First-principles data

PBEsol predicts that GeLi2S3SeSn (No. 8) has a mean atomic volume of 21.2 Å^3/atom.
rVV10 predicts that lead sulfide (PbS) (No. 129) has a mean atomic volume of 27.0 Å^3/atom. Experimentally, PbS (Fm-3m) has a volume of 26.06 Å³/atom (250 K, diffraction).
r²SCAN predicts that ordered GeS0.5Te0.5 (No. 8) (remark: doubtful: it relaxed to a cell whose proportions differ from the given one's by over 8%) has a mean atomic volume of 25.0 Å^3/atom.
rev-vdW-DF2 predicts that L12 Pd3Sn has a mean atomic volume of 16.6 Å^3/atom. Measurements on it find a volume of 15.71 Å³/atom (diffraction).
r²SCAN gives hafnium telluride (HfTe) (No. 109) a mean atomic volume of 23.5 Å^3/atom.
LDA predicts that Ruddlesden–Popper O7Sr3Ti2 (-0.8% equibiaxial strain in (001)) has a mean atomic volume of 12.3 Å^3/atom. In experiments on unstrained O7Sr3Ti2 (I4/mmm), the volume is 12.92 Å³/atom (diffraction).
SevenNet-l3i5 (machine-learned potential) predicts that C40 Si2V (No. 180) has a mean atomic volume of 12.8 Å^3/atom. When it is measured, the volume is 12.82 Å³/atom (diffraction).
HSE06 gives TaPt2 (I4/mmm) a mean atomic volume of 16.0 Å^3/atom. When TaPt2 (Cmcm) is measured, the volume is 15.90 Å³/atom (diffraction).
PET-OMAD-S (machine-learned potential) predicts that Al5C3N (No. 186) (uniaxial strain ε = -1% along [11-20]) has a mean atomic volume of 11.3 Å^3/atom. Experimentally, unstrained Al5C3N (P63mc) has a volume of 11.22 Å³/atom (diffraction).
PBEsol gives Ba2CaSeO6 (Fm-3m) a mean atomic volume of 13.6 Å^3/atom.
PBEsol gives zinc blende AlN (uniaxial strain ε = +3% along [001]) a mean atomic volume of 10.6 Å^3/atom. In the lab, unstrained AlN (P63mc) shows a volume of 10.43 Å³/atom (diffraction).
r²SCAN gives Sn2GeSi (P3m1) (+1.5% biaxial strain in the (11-20) plane) a mean atomic volume of 28.5 Å^3/atom.